First-principles data

vdW-DF gives HfTaC2 (P-4m2, tetragonal) a ΔH_f of -0.45 eV/atom.

In the lab, YB2 (P6/mmm) shows a volume of 11.98 Å³/atom (diffraction). DFT (PBEsol) gives AlB2-type YB2 (P6/mmm, hexagonal) an average volume per atom of 11.8 Å3/atom.

DFT (PBEsol) predicts that Sc2GaAlO6 (R3, rhombohedral) has an orientationally averaged effective hole mass (harmonic average) of 1.868 mₑ.

DFT (PBEsol) gives a 2D sheet of PbO (cell parameters taken from SnO) an ionization energy of 5.10 eV.

DFT (PBE) predicts that chalcopyrite ZnGeAs2 (I-42d, tetragonal) (uniaxially strained by -2% along [001]) has an average Poisson strain of 0.647 %.

DFT (PBEsol) gives CuZnO2 (P3m1, trigonal) a DOS within ~0.4 eV of E_F of 0.697 states/eV per atom.

DFT (PBEsol) predicts that CrTiHfN3 (I4mm, tetragonal) has a cell parameter a of 3.049 Å, a unit cell dimension c of 12.80 Å, a calculated density of 8.943 g/cm³ and a ⟨d_NN⟩ of 2.034 Å.

DFT (PBE) predicts that CdCO (I212121, orthorhombic) (+2% biaxial strain parallel to (001)) has an E_strain of 1.153 meV/atom and an average of the two in-plane principal stresses (tension taken as positive) of 0.538 GPa.

MACE-MPA-0 (machine-learned potential) gives ZrGe3Si2N8 (Pm, monoclinic) a Hill shear modulus of 41.79 GPa, an E_VRH of 115.0 GPa, a Voigt-Reuss-Hill Poisson ratio ν_VRH of 0.375, a longitudinal wave velocity of the polycrystalline aggregate of 6.873 km/s, a polycrystalline shear wave velocity of 3.070 km/s and an elastic-constant Debye temperature T_D of 441.2 K.

Experiment gives CdSe (P63mc) a band gap of 1.7 eV (300 K). DFT (PBE) predicts that wurtzite CdSe (P63mc, hexagonal) has a theoretical direct gap E_g,dir of 0.674 eV.

When MoSeS (P3m1) is measured, the optical gap is 1.68 eV (film, 1 layer, photoluminescence). DFT-LDA predicts that MoSeS (P-3m1, trigonal) has a theoretical band gap of 0.56 eV.

r2SCAN meta-GGA predicts that a 2D sheet of PdNb2Se6 (cell parameters taken from PdNb2S6) has a DOS within ~0.2 eV of E_F of 0.193 states/eV per atom.

MACE-MPA-0 (machine-learned potential) predicts that AlNbO4 (P-4m2) has a frequency of the lowest Γ-point optical mode (negative values denote imaginary frequencies) of 31.63 cm-1.

DFT-LDA gives SnSiO4 (C2/m, monoclinic) (+1% biaxial strain parallel to (100)) (remark: doubtful) an orientationally averaged effective hole mass (harmonic average) of 2.394 mₑ.

In the lab, BiFeO3 (rhombohedral R3c) at ambient pressure shows a density of 8.33 g/cm³ (powder, X-ray density, XRD Rietveld). In the lab, BiFeO3 (R3c) at ambient pressure shows a = 5.579, c = 13.869 Å (298 K, diffraction). DFT (PBE) predicts that R-phase BiFeO3 (under an applied pressure of 15 GPa) has a cell parameter a of 5.500 Å, a unit cell dimension c of 13.10 Å, a calculated density of 9.083 g/cm³, a ⟨d_NN⟩ of 2.010 Å, a shortest center-to-vertex distance in the O coordination polyhedron of 1.929 Å and a distance from O to its farthest first-shell neighbor of 2.368 Å.

r2SCAN meta-GGA predicts that W3MoO12 (I4mm) (-2.4% uniaxial strain along [110], other dimensions held) has a uniaxial stress (+ tensile, − compressive) of -8.458 GPa.